Calculated properties

Within PBEsol, 24R-SiC (R3m) (+3% biaxial strain in the (0001) plane) is found to have a volume per atom of 11 Å³ per atom. In the lab, unstrained SiC (24-layer polytype, R3m) shows a volume of 10.37 Å³/atom (diffraction). cubic Ti (Fm-3m) was studied in PBE, where its volume per atom equals 17 Å³ per atom. As measured, Ti (P63/mmc) has a volume of 17.66 Å³/atom (diffraction). Within PBEsol, ZnSc2O4 (Fd-3m) is found to have a volume per atom of 12 Å³ per atom. Within EAM (force field), monoclinic Fe7Co5Ni2 (P2/m) (uniaxial strain ∥ [001]: +1%) is found to have a volume per atom of 11 Å³ per atom.